Computed values

SnSi2O6 (C222); GLLB-SC; mean electron mass: 0.70 m_e
TaMoIrCo5 (Amm2), +3% biaxial strain in the (001) plane; SevenNet-0 (machine-learned potential); energy relative to the unstrained cell: 18.32 meV/atom; mean in-plane stress, positive in tension: 7.476 GPa
PdTe (R-3m); SevenNet-0 (machine-learned potential) (remark: doubtful: it includes the strain energy of another functional's geometry); energy of formation: -0.33 eV/atom; vs experiment: PdTe (P63/mmc): formation enthalpy = -9 kcal/mol, or -0.195 eV/atom (298 K)
GaAl3PSb2As (Pm); PET-OMat-S (machine-learned potential); energy of formation: -0.29 eV/atom
Zr2HfO6 (P-3m1); r2SCAN; energy of formation: -3.70 eV/atom
Ga5NP2As2 (R3m); PET-OMAD-S (machine-learned potential); shear modulus (Hill average): 40.29 GPa; Young's modulus (Hill average): 103.5 GPa; elastic constant C11: 135.1 GPa; elastic constant C12: 58.79 GPa; elastic constant C13: 41.76 GPa; elastic constant C33: 167.7 GPa
β-tridymite SiO2 (P63/mmc), +2% biaxial strain in the (0001) plane; CHGNet 0.3.0 (machine-learned potential); volume: 17.7 Å³/atom; vs experiment: unstrained SiO2 (P63/mmc): volume = 15.23 Å³/atom (diffraction)
MgAl2ZrO6 (R32); LDA; volume: 9.1 Å³/atom
NiTi2 (Fm-3m); PBEsol; density: 5.343 g/cm³; mean distance to the nearest neighbour: 2.498 Å; lattice constant a: 5.769 Å; mean distance from the Ti site to its 4 nearest neighbours: 2.498 Å
α-LiGaO2 (R-3m); PBEsol; density: 5.093 g/cm³; mean distance to the nearest neighbour: 2.038 Å; lattice constant a: 2.916 Å; lattice constant c: 14.43 Å; mean distance from the Ga site to its 4 nearest neighbours: 2.004 Å; vs experiment: a = 2.911, c = 14.466 Å (powder); LiGaO2 (orthorhombic, point group mm2, Pna21): density = 4.187 g/cm³ (single crystal)
FeRu (Pm-3m); PBEsol; net moment: 1.42 μB/atom
AlWMo (Imm2), at 8 GPa; EAM (force field); volume: 16.4 Å³/atom
Pb3SnTi2O9 (P4mm), -1.5% biaxial strain in the (001) plane; PBEsol; energy relative to the unstrained cell: 0.745 meV/atom; mean in-plane stress, positive in tension: -0.667 GPa
TaMoSe4 (P-6m2), -0.8% uniaxial strain along [11-20]; r²SCAN+rVV10; density of states within about 0.2 eV of the Fermi level: 0.406 states/eV per atom
LaScO3 (P3m1); SevenNet-l3i5 (machine-learned potential) (remark: doubtful: the cell is unstable against strain in DFT); elastic constant C11: 162.5 GPa; elastic constant C12: 129.5 GPa; elastic constant C13: 56.48 GPa; elastic constant C33: 100.3 GPa; elastic constant C44: 48.12 GPa
CuO (Fm-3m); PBEsol; density: 7.190 g/cm³; mean distance to the nearest neighbour: 2.094 Å; lattice constant a: 4.189 Å; shortest distance from Cu to another atom: 2.094 Å; vs experiment: CuO (C2/c): density = 6.45 g/cm³ (298 K)